## L12 TiIr3 [Pm-3m], +1% biaxial strain in the (001) plane
HSE06 results
remark: without LO-TO splitting
highest optical phonon frequency at Γ: 203 1/cm

## SnHgSe2 [R3m]
TASK results
hole effective mass mh* harmonically averaged over directions: 2.028 m₀

## trigonal VSnS2Se2 [P-3m1], +2% biaxial strain in the (0001) plane, other dimensions held
OFR2 results
mean density of states in a window of roughly ±0.2 eV centred on EF: 0.404 states/eV per atom
spin polarization near the Fermi level: 79.63 %
maximum local spin moment: 1.357 Bohr magnetons

## Mg3CdO4 [Pmmm], -0.75% uniaxial strain along [100]
PBEsol results
low-frequency dielectric constant: 16.6

## orthorhombic BaSrMgAs2 [Cmc21]
r²SCAN results
cell length a: 4.543 Å
unit cell dimension b: 17.57 Å
lattice parameter c: 7.666 Å
theoretical density: 4.333 g/cm^3
nearest-neighbor distance averaged over all atoms: 2.899 Å
shortest Sr–neighbor distance in the first coordination shell: 3.069 Å

## tetragonal Ni2AuGa [P4/mmm], +2.4% biaxial strain in the (001) plane
PET-OMat-S (machine-learned potential) results
remark: without LO-TO splitting
highest optical phonon frequency at Γ: 222 1/cm

## RbAuC2 [P4/mmm], -1.5% uniaxial strain along [001]
HSE06 results
theoretical energy band gap: 2.85 eV

## Nb4N4SO3 [P1]
LDA results
remark: doubtful
electron effective mass: 0.64 m₀

## W4SeTe7 [Cm], +1.6% uniaxial strain along [001], other dimensions held
DD-RSH-CAM results
theoretical energy band gap: 1.07 eV

## triclinic Ta2W2Ru [P-1]
rev-vdW-DF2 results
mean density of states in a window of roughly ±0.4 eV centred on EF: 0.730 states/eV per atom

## orthorhombic NaTlSeTe [I212121]
r²SCAN results
hole effective mass mh* harmonically averaged over directions: 0.427 m₀
isotropic shear modulus μ (Hill approximation): 5.88 GPa
VRH-averaged elastic modulus E: 16.13 GPa
VRH Poisson's ratio: 0.372
vL (polycrystal): 2.383 km s⁻¹

## monoclinic LuSbI6 [C2], +1% biaxial strain in the (001) plane
HSE06+D3(BJ) results
frequency of the lowest Γ-point optical mode (negative values denote imaginary frequencies): 37.66 1/cm

## TaAsO5 [P4/nmm], -2.4% uniaxial strain along [110]
r²SCAN results
remark: doubtful: two programs disagree under PBEsol
nearest-neighbor distance averaged over all atoms: 1.714 Å
distance from O to its farthest first-shell neighbor: 2.161 Å

## tetragonal Ir2PdZn3 [P4/mmm]
r2SCAN+D3(BJ)-ATM+SOC results
mean density of states in a window of roughly ±0.4 eV centred on EF: 0.520 states/eV per atom

## rhombohedral Cd5S2SeTe2 [R3m]
r²SCAN results
remark: without LO-TO splitting
highest optical phonon frequency at Γ: 284 1/cm

## AgZnGe [F-43m]
vdW-DF3-opt1 results
theoretical energy band gap: 0.00 eV

## monoclinic MgCdZn2Te2S2 [P2]
PBEsol results
K0: 53 GPa

## BaMgAu2In2 [P-3m1]
r2SCAN+SOC results
formation energy per atom: -0.62 eV atom⁻¹

## BiNbO4 [C2/c]
r²SCAN results
electron effective mass: 1.17 m₀

## orthorhombic PbGeS2 [Amm2]
SCAN+rVV10 results
formation energy per atom: -0.41 eV atom⁻¹

## Al3GaN2As2 [Cmm2]
N12 results
V/N: 15.3 Å^3/atom

## hexagonal MoN2 (molybdenum dinitride) [P-6m2], +1.5% biaxial strain in the (0001) plane
MACE-MPA-0+D3(BJ) (machine-learned potential) results
total energy per atom referenced to zero strain: 5.459 meV/atom
average in-plane stress (tensile positive): 5.742 GPa

## monoclinic BaSr4N2Se2 [C2/m]
PBEsol results
electron effective mass: 0.25 m₀

## orthorhombic Sc4InAlN6 [Amm2]
HSE06 results
theoretical minimum direct band gap: 1.846 eV

## triclinic Hf3Se2S3Te [P1]
HSE06+D3 results
V/N: 25.4 Å^3/atom

## cubic Ba3Mg5Ge4 [P-43m]
LDA results
formation energy per atom: -0.29 eV atom⁻¹

## tetragonal GaBP2 [P-4m2], at 4 GPa
r²SCAN results
cell length a: 3.449 Å
lattice parameter c: 5.098 Å
theoretical density: 3.902 g/cm^3
nearest-neighbor distance averaged over all atoms: 2.090 Å
shortest P–neighbor distance in the first coordination shell: 2.030 Å
distance from P to its farthest first-shell neighbor: 2.271 Å

## monoclinic Sn2TiSe4Te2 [C2/m]
LDA results
frequency of the lowest Γ-point optical mode (negative values denote imaginary frequencies): -25.34 1/cm

## orthorhombic K2Pd3Te4 [Fmmm]
LDA results
remark: doubtful: it relaxed to a cell whose proportions differ from the given one's by over 8%
formation energy per atom: -0.60 eV atom⁻¹

## trigonal CaZn2As2 [P-3m1]
LDA results
V/N: 19.6 Å^3/atom
experimental value: volume = 21.03 Å³/atom (diffraction)

## tetragonal LaCu2BiO2Se2 [P4mm]
SevenNet-l3i5 (machine-learned potential) results
V/N: 18.2 Å^3/atom

## rhombohedral Fe2Se3 (iron(III) selenide) [R-3c]
HSE06 results
remark: doubtful
theoretical minimum direct band gap: 1.109 eV